At the PET-OMat-S (machine-learned potential) level, Y6Ir3Co2NiZn3 (Imm2) shows a volume of 19.4 A^3/atom. According to PET-OMat-S+D3(BJ) (machine-learned potential), Ag4Hg2SiGeS6Te2 (Pm) has a volume of 24.0 A^3/atom. According to r²SCAN, ordered Ta0.25Nb0.75P2 (P1) has a volume of 16.0 A^3/atom. At the PBEsol level, LaRuSn3 (I4mm) shows a volume of 24.5 A^3/atom. Measurements on LaRuSn3 (Pm-3n) find a volume of 23.34 Å³/atom (diffraction). At the PBEsol level, Ir3Pt2Pd (P-1) shows a volume of 14.4 A^3/atom. According to MACE-MPA-0 (machine-learned potential), Fe4Pt4Ni (I4/mmm) has a volume of 13.8 A^3/atom. According to PBEsol, Zr2Ir6B (Fm-3m) has a volume of 14.4 A^3/atom. At the PBEsol level, VCrFeSi (F-43m) shows a volume of 11.3 A^3/atom. At the HSE06 level, Hf5ZrAlAs2 (Amm2) shows a volume of 19.7 A^3/atom. According to r2SCAN+rVV10, VCr (Fd-3m) has a volume of 12.1 A^3/atom. According to PBEsol, ordered Sc4AsSe0.5S2.5 (Immm) has a volume of 18.2 A^3/atom. According to PBEsol, ordered LaIn0.5Ga0.5 (P4/mmm) has a volume of 27.5 A^3/atom. According to rev-vdW-DF2, InGaTe5 (Cmc21) has a volume of 33.3 A^3/atom. According to r2SCAN+SOC, RhZnBi4 (P4/mmm) has a volume of 26.8 A^3/atom. According to r²SCAN, ordered CaBiO2I0.25Cl0.75 (Cm) has a volume of 19.8 A^3/atom. At the PBEsol level, ordered LaFeSi0.5Ge1.5 (Pm) shows a volume of 18.3 A^3/atom. At the r²SCAN level, corundum-type divanadium trioxide shows a volume of 10.1 A^3/atom. In experiments on it, the volume is 9.86 Å³/atom (diffraction). According to r²SCAN, La2YAlO6 (P21/c) has a volume of 13.1 A^3/atom. At the r²SCAN level, Ti2CrMnO8 (Cm) shows a volume of 11.3 A^3/atom. According to r²SCAN, Nb2FeZn (Cmmm) has a volume of 15.0 A^3/atom. According to HISS, Zr2CrTi2Mn (Cmcm) (remark: doubtful: it relaxed to a cell whose proportions differ from the given one's by over 8%) has a volume of 17.0 A^3/atom. According to HISS, MgGa8 (I4/mmm) has a volume of 18.2 A^3/atom. According to LDA, Sr4CaCdN2Bi2 (P4/mmm) has a volume of 24.5 A^3/atom. According to PBEsol, Zr6AlCrO2 (Amm2) has a volume of 16.4 A^3/atom.